Calculated properties

## fluorite-type CoSi₂, -1.5% uniaxial strain parallel to [110]
LDA results
mass per unit volume: 5.235 g/cc
nearest-neighbor distance averaged over all atoms: 2.277 Å
shortest Co nearest-neighbour distance: 2.277 Å
maximum first-shell bond length around cobalt: 2.285 Å
mean lateral strain ε_lat: 0.537 %
experiment: unstrained CoSi2 (cubic, Fm-3m): density 4.954 g/cm³

## InGa₄AlAs₆ in P3m1
PBE results
mass per unit volume: 4.878 g/cc
nearest-neighbor distance averaged over all atoms: 2.507 Å
lattice constant a: 4.103 Å
cell length c: 20.32 Å
⟨dNN⟩ (As site, 4-fold coordination): 2.523 Å

## LaAl₂B in P6₂22
PBE results
mass per unit volume: 4.505 g/cc
nearest-neighbor distance averaged over all atoms: 2.434 Å
lattice constant a: 5.611 Å
cell length c: 8.260 Å
⟨dNN⟩ (Al site, 2-fold coordination): 2.203 Å

## A15 Nb₃Sn in Pm3̄n
PBEsol results
mass per unit volume: 9.088 g/cc
nearest-neighbor distance averaged over all atoms: 2.706 Å
lattice constant a: 5.256 Å
⟨dNN⟩ (Sn site, 12-fold coordination): 2.938 Å
experiment: density 8.95 g/cm³ (Cr3Si type), a = 5.303 Å (diffraction)

## RuPtMn₂ in F4̄3m
PBEsol results
remark: not the ground state; doubtful
mass per unit volume: 12.58 g/cc
nearest-neighbor distance averaged over all atoms: 2.592 Å
lattice constant a: 5.985 Å
⟨dNN⟩ (Ru site, 8-fold coordination): 2.592 Å

## diamond-cubic Ge
rev-vdW-DF2 results
mass per unit volume: 5.143 g/cc
nearest-neighbor distance averaged over all atoms: 2.479 Å
lattice constant a: 5.725 Å
⟨dNN⟩ (Ge site, 3-fold coordination): 2.479 Å
experiment: density 5.3 g/cm³ (grey-white form), a = 5.66 Å (diamond, 300 K)

## Ti in Fm3̄m
PBE results
mass per unit volume: 4.570 g/cc
nearest-neighbor distance averaged over all atoms: 2.908 Å
lattice constant a: 4.113 Å
shortest interatomic distance involving Ti: 2.908 Å
experiment: Ti (fcc, Fm-3m): a = 4.116 Å (film, nanostructure, nanocrystalline, ECR plasma sputtered on NaCl, X-ray and electron diffraction); Ti (hexagonal, P63/mmc): density 4.54 g/cm³

## VReS2Se2 in P3m1
PBE+D3(BJ) results
mass per unit volume: 7.291 g/cc
nearest-neighbor distance averaged over all atoms: 2.420 Å
lattice constant a: 3.177 Å
cell length c: 23.93 Å
⟨dNN⟩ (V site, 6-fold coordination): 2.373 Å